Simulation summary

crystal  symmetry  system  functional  remark  result  experiment
Cs₃NaZr₂Te₃I₆  P6₃/mmc, no. 194  -  r2SCAN+rVV10  -  average volume per atom 41.3 A^3/atom  -
TbCuGeH₂  P6₃/mmc, no. 194  -  DFT (r2SCAN)  -  minimum over directions of the r2SCAN phonon-limited resistivity ρ at 300 K 15.52 uOhm cm; resistivity anisotropy ρ_max/ρ_min (r2SCAN) 1.03; ρph(77 K) from Ziman's formula with r2SCAN 2.20 uOhm cm; temperature coefficient of the phonon-limited resistivity at 300 K in r2SCAN 0.494 % per K; r2SCAN Drude scattering time τ at 300 K 45.4 fs; unscreened plasma frequency ωp from the r²SCAN functional 2.62 eV  -
Ta3C  Immm  (103) surface  r2SCAN+rVV10  -  WF 4.13 eV  -
Li₂FeRhO₄  Imma, no. 74  -  r2SCAN+U  -  elastic shear modulus 66 GPa; Young's modulus (Y) 171 GPa  -
Zr₅Mo  C2/m, no. 12  (001) slab  DFT (r2SCAN)  -  surface energy σ 1.71 J m⁻²  -
LiFe₂Ga₂RhO₈  P4₃2₁2, no. 96  (110) slab  r2SCAN+U  -  surface energy σ 1.46 J m⁻²  -
CsLaCd₂Te₂S₂  R3̄m, no. 166  -  r2SCAN+rVV10  -  bulk elastic modulus 39 GPa  -
NbSi2P4  R3m  -  r2SCAN+D4  -  enthalpy of formation -0.40 eV atom⁻¹  -
Ba₇HfTi₆O₂₁  R3, no. 146  -  DFT (r2SCAN)  without LO-TO splitting  highest optical phonon frequency at Γ 772 cm^-1  -
Mg2PdO4  Cmmm  -  r2SCAN+rVV10  -  enthalpy of formation -2.01 eV atom⁻¹  -
Cu₁₆O₇  I4̄3m, no. 217  -  DFT (r2SCAN)  -  enthalpy of formation -0.42 eV atom⁻¹  -
KNbTe₂  R3m, no. 160  -  hybrid DFT (HSE06)  -  calculated Eg (direct) 1.04 eV  -
4H-GaAs  P63mc  -  hybrid DFT (HSE06)  -  drain-induced barrier lowering (DIBL) of the n-channel transistor 45 mV/V; electron mobility μe in the channel direction 7110 cm² V⁻¹ s⁻¹; polar optical phonon scattering rate of channel electrons 3.4 per ps; subthreshold swing (SS) of the n-channel transistor 67 mV per decade  -
Os₄AlSi₃  P4/mmm, no. 123  (104) slab  DFT (r2SCAN)  -  surface energy σ 2.17 J m⁻²  -
CsAlSn4Ge  I-4m2  -  DFT (r2SCAN)  -  elastic shear modulus 15 GPa; Young's modulus (Y) 40 GPa  -
Na₄Cu₂O₃  I4₁/a, no. 88  temperature: 300  Boltzmann equation in PET-MAD, on a structure that the potential relaxed and DFT didn't  -  average κL at 300 K (MLIP, BTE) 1.81 W/(m·K); largest principal value of the lattice thermal conductivity tensor at 300 K (machine learning interatomic potential, phonon BTE) 1.95 W/(m·K); smallest principal value of the MLIP-based BTE lattice thermal conductivity tensor at 300 K 1.54 W/(m·K); ratio of largest to smallest principal lattice thermal conductivity at 300 K from the phonon Boltzmann equation with a machine-learnt potential 1.27; average isotopically pure lattice thermal conductivity at 300 K (BTE, machine-learning potential) 1.81 W/(m·K); MLIP-BTE average phonon linewidth normalized by frequency at 300 K 3.68 %  -
Ca₃Sc₂S₅  P6₃/mmc, no. 194  -  r2SCAN+rVV10  -  average volume per atom 20.6 A^3/atom  -
ordered Sn₃As₃.₅P₀.₅  C2, no. 5  temperature: 300  Boltzmann equation in PET-MAD, on a structure that the potential relaxed and DFT didn't  -  a-axis lattice thermal conductivity at 300 K (BTE, machine-learned potential) 7.42 W/(m·K); bb component of the lattice thermal conductivity tensor at 300 K (BTE with MLIP force constants) 8.05 W/(m·K); c-axis κ_lat at 300 K from Boltzmann transport with a machine-learned force field 8.57 W/(m·K)  -
1T-CrTe2  P-3m1  -  DFT (r2SCAN)  -  enthalpy of formation -0.37 eV atom⁻¹  -
SrMn(CO₃)₂  R32, no. 155  -  r2SCAN+U  -  wavenumber of the softest optical phonon 12 cm^-1  -
Ba₈Au₄AsP₃  Pm3̄m, no. 221  (110) slab  r2SCAN+rVV10  -  surface energy σ 0.70 J m⁻²  -
ullmannite-type BiIrS  -  -  r2SCAN with the gap of HSE06, with independent particles  -  imaginary refractive index k of the film at 365 nm 2.34; film refractive index at 365 nm 3.71  -
Si17C18  Cm  -  DFT (r2SCAN)  -  average volume per atom 10.2 A^3/atom  -
HfZr5N8  P21/m  (10-1) surface  DFT (r2SCAN)  -  surface energy σ 1.76 J m⁻²  -
Y₅Si₂B₈  P4/mbm, no. 127  -  DFT (r2SCAN)  -  fully quasi-harmonic mean linear thermal expansivity at T = 300 K computed with r2SCAN 7.5 ×10⁻⁶ K⁻¹; percentage of the positive CTE contribution offset by negative-Grüneisen modes at 300 K (r2SCAN) 0.00 %; mean (∂P/∂T)_V (300–1000 K, r2SCAN) 3.20 MPa/K  -
Sc₄Zr₅  P6̄m2, no. 187  -  DFT (r2SCAN)  -  charge-current spin polarization Pj (majority spin positive) 0.00 %; lowest plasma frequency ωp along any direction 2.22 eV; largest principal plasma frequency 2.31 eV; ρ0λ 23.8 10⁻¹⁶ Ω m²; best-axis ρλ product 22.5 10⁻¹⁶ Ω m²; highest ρλ among the transport axes 26.9 10⁻¹⁶ Ω m²  -
Ba4Ni3O9  P321  -  r2SCAN+U  -  average volume per atom 14.2 A^3/atom  -
BaSn2WO6  R-3  -  DFT (r2SCAN)  -  ρ_calc 6.65 g/cm^3; cohesive energy (E_coh) 5.39 eV atom⁻¹  -
Zn₃Si₂As₆H₄  I2₁2₁2₁, no. 24  -  r2SCANh  -  total magnetic moment per atom 0.00 μB/atom  -
rhombohedral bismuth telluride  R3̄m, no. 166  -  r2SCAN+rVV10  -  elastic shear modulus 18 GPa; Young's modulus (Y) 45 GPa  shear modulus 18 GPa (polycrystal, 300 K, resonant ultrasound), Young's modulus 32.4 GPa (single crystal, bulk, nanoindentation)
YNbB₄  Pbam, no. 55  -  DFT (r2SCAN)  -  ρ_calc 5.66 g/cm^3; ΔE vs. competing phases 118 meV/atom; cohesive energy (E_coh) 6.56 eV atom⁻¹; density of states at the Fermi level 0.14 per eV per atom  -
MgAl₂HfN₄  Pc, no. 7  -  HSEsol  -  total magnetic moment per atom 0.00 μB/atom  -